BaLa2In2Se7 (Pbam) was studied in HSE06+D3, where its lattice constant a equals 11.926 Å, its lattice constant b equals 12.741 Å and its lattice constant c equals 4.152 Å.
Within GGA-PBEsol, antifluorite dilithium selenide (Fm3̄m) is found to have a lattice constant a of 5.945 Å. Measurements on it find a = 6.02 Å (anti-fluorite, 298 K).
GaCl3 (C2/m) was studied in r²SCAN0, where its lattice constant a equals 12.357 Å, its lattice constant b equals 6.946 Å, its lattice constant c equals 7.207 Å and its cell angle β equals 126.56 degrees.
ZnSm₂BaO₅ (Pnma) was studied in HSE06+D3, where its lattice constant a equals 12.424 Å, its lattice constant b equals 5.746 Å and its lattice constant c equals 7.128 Å. In experiments on it, a = 12.588, b = 5.812, c = 7.205 Å (diffraction, on the paper's own axes).
Within PBE0, diiridium trisulfide (Pbcn) is found to have a lattice constant a of 8.451 Å, a lattice constant b of 6.001 Å and a lattice constant c of 6.144 Å.
Within BLYP, cubic Laves phase V₂Hf is found to have a lattice constant a of 7.384 Å. As measured, it has a = 7.382 Å (polycrystal, 295 K, powder X-ray diffraction).
PbTaSe2 (P-6m2) was studied in revTPSS, where its lattice constant a equals 3.430 Å and its lattice constant c equals 9.412 Å. When PbTaSe2 (P-6m2) is measured, a = 3.44, c = 9.35 Å (diffraction).
Within AM05, B20 manganese silicide (P2₁3) is found to have a lattice constant a of 4.462 Å. Measurements on it find a = 4.548 Å (B20 (FeSi type)).
corrosive sublimate (Pnma) was studied in optB86b-vdW, where its lattice constant a equals 12.639 Å, its lattice constant b equals 5.998 Å and its lattice constant c equals 4.298 Å. Measurements on it find a = 12.735, b = 5.963, c = 4.325 Å (diffraction, on the paper's own axes).
Within revPBE+D3, Ag₂KPS₄ (I4̄2m) is found to have a lattice constant a of 6.623 Å and a lattice constant c of 7.825 Å. Experiment gives it a = 6.598, c = 8.155 Å (single crystal, 293 K, single-crystal X-ray diffraction).
Within LAK, In₂BaO₄ (P2₁/c) is found to have a lattice constant a of 10.530 Å, a lattice constant b of 5.905 Å, a lattice constant c of 14.628 Å and a cell angle β of 110.00 degrees.
Within r²SCAN+D3, tungsten tetrachloride oxide (I4) (remark: D3 may have made this false) is found to have a lattice constant a of 8.488 Å and a lattice constant c of 3.913 Å. When it is measured, a = 8.463, c = 3.989 Å (tetragonal, X-ray powder diffraction).
Within HSE, rock-salt rubidium hydride is found to have a lattice constant a of 6.020 Å. Experimentally, it has a = 6.049 Å (B1).
double perovskite caesium sodium bismuth chloride was studied in HSE, where its lattice constant a equals 10.982 Å. Experimentally, it has a = 10.843 Å (298 K, diffraction).
Within r²SCAN0, orthorhombic beryllium silicon nitride (Pna2₁) is found to have a lattice constant a of 4.948 Å, a lattice constant b of 5.715 Å and a lattice constant c of 4.647 Å. In the lab, BeSiN2 (Pna21) shows a = 4.977, b = 5.747, c = 4.674 Å (diffraction, on the paper's own axes).
Within PBE0, rock-salt rubidium fluoride (Fm3̄m) is found to have a lattice constant a of 5.686 Å. In the lab, it shows a = 5.64 Å (cF8).
Within optB88-vdW, titanium aluminium carbide 312 (P6₃/mmc) is found to have a lattice constant a of 3.080 Å and a lattice constant c of 18.605 Å. Experiment gives it a = 3.07, c = 18.57 Å (MAX phase).
bismuth manganese trioxide (C2/c) was studied in BLYP, where its lattice constant a equals 9.930 Å, its lattice constant b equals 5.819 Å, its lattice constant c equals 10.179 Å and its cell angle β equals 112.92 degrees. Experimentally, it has a = 9.569, b = 5.602, c = 9.879 Å (single crystal, 4.8 K, single-crystal X-ray diffraction, on the paper's own axes).
Within vdW-DF2, Th3P4-type La₃Se₄ is found to have a lattice constant a of 9.397 Å. In experiments on La3Se4 (I-43d), a = 9.048 Å (Th3P4 type).
hexagonal gallium monosulfide was studied in GGA-PBEsol, where its lattice constant a equals 3.570 Å. In experiments on GaS (P63/mmc), a = 3.585 Å (GaS type).
Within revPBE+D3, Sn₇Ru₃ (Im3̄m) is found to have a lattice constant a of 9.324 Å. Experimentally, it has a = 9.351 Å (Ir3Sn7 type (D8f)).
α-Sr3(PO4)2 (R-3m) was studied in vdW-DF-cx, where its lattice constant a equals 5.372 Å and its lattice constant c equals 19.785 Å. When it is measured, a = 5.389, c = 19.79 Å (rhombohedral, hexagonal axes).
Within revPBE+D3, caesium-I is found to have a lattice constant a of 6.178 Å. Measurements on it find a = 6.16 Å (bcc, 293 K).
orthorhombic palladium disulfide was studied in optB88-vdW, where its lattice constant a equals 5.531 Å, its lattice constant b equals 5.615 Å and its lattice constant c equals 7.612 Å. As measured, PdS2 (Pbca) has a = 5.46, b = 5.541, c = 7.531 Å (diffraction, on the paper's own axes).
chromium germanium carbide MAX phase was studied in B3LYP, where its lattice constant a equals 3.070 Å and its lattice constant c equals 12.495 Å. As measured, Cr2GeC (P63/mmc) has a = 2.955, c = 12.107 Å (powder XRD).
Within GGA-PBEsol, indium monoarsenide is found to have a lattice constant a of 6.087 Å. In the lab, it shows a = 6.04 Å (zincblende, 293 K).
Within PBE+D3, molybdenum oxide dichloride (C2/m) is found to have a lattice constant a of 12.909 Å, a lattice constant b of 3.769 Å, a lattice constant c of 6.507 Å and a cell angle β of 105.53 degrees. In the lab, MoOCl2 (C2/m) shows a = 12.721, b = 3.755, c = 6.524 Å (monoclinic NbOCl2-type layered, on the paper's own axes).
Within BEEF-vdW, Pb₄B₂O₁₀S (P2₁/c) is found to have a lattice constant a of 7.134 Å, a lattice constant b of 16.292 Å, a lattice constant c of 9.849 Å and a cell angle β of 109.85 degrees.
Bi4GeTe7 (P-3m1) was studied in DFT-LDA, where its lattice constant a equals 4.311 Å and its lattice constant c equals 23.368 Å. In experiments on it, a = 4.352 Å (hexagonal).
cotunnite-type tin dichloride (Pnma) was studied in B3LYP (remark: it relaxed far from the starting structure), where its lattice constant a equals 8.424 Å, its lattice constant b equals 4.329 Å and its lattice constant c equals 11.634 Å. In the lab, SnCl2 (Pnma) shows a = 7.793, b = 4.43, c = 9.207 Å (diffraction, on the paper's own axes).
Within vdW-DF-cx, InI (Cmcm) is found to have a lattice constant a of 4.740 Å, a lattice constant b of 12.559 Å and a lattice constant c of 4.735 Å. In the lab, it shows a = 4.763, b = 12.781, c = 4.909 Å (diffraction, on the paper's own axes).
Within optB86b-vdW, gamma-disilver tungstate (Fd3̄m) is found to have a lattice constant a of 9.356 Å. Experiment gives it a = 9.35 Å (powder).